1. Na2CuSbS4 (Amm2), (001) biaxial strain, ε = +1.5%: GGA-PBEsol mean in-plane stress, positive in tension 0.480 GPa
2. Mg2ZnHg3O6 (C2/m): GW (G0W0 from PBE) calculated band gap 2.63 eV
3. SnSb2Te4 (R-3m), -0.75% uniaxial strain along [1-100]: r²SCAN+rVV10 lattice constant c 42.21 Å, density 6.351 g/cm³, mean distance to the nearest neighbour 3.055 Å, shortest distance from Sb to its first shell of neighbours 2.999 Å, longest distance from Sb to its first shell of neighbours 3.188 Å, mean transverse strain 0.258 %; vs lab value: unstrained SnSb2Te4 (R-3m): a = 4.298, c = 41.43 Å (powder, synchrotron X-ray diffraction); unstrained SnSb2Te4 (trigonal, R-3m): density 6.493 g/cm³ (calculated from lattice parameters)
4. lutetium niobium oxide Lu3NbO7 (Pnma): r²SCAN calculated band gap 3.24 eV; vs lab value: Lu3NbO7 (alloy, Fm-3m): band gap 3.8 eV (absorption edge in optical transmission)
5. antimony pentaselenide (Sb2Se5) (C2/m): DFT-LDA calculated band gap 0.00 eV
6. Sn5S2Se2Te (C2/m): r²SCAN formation energy -0.35 eV per atom
7. IrRh5Al8 (P2/m): r²SCAN volume 14.6 Å³ per atom
8. MnGeTe4 (C2/m): r²SCAN (remark: doubtful: it includes the strain energy of another functional's geometry) formation energy -0.15 eV per atom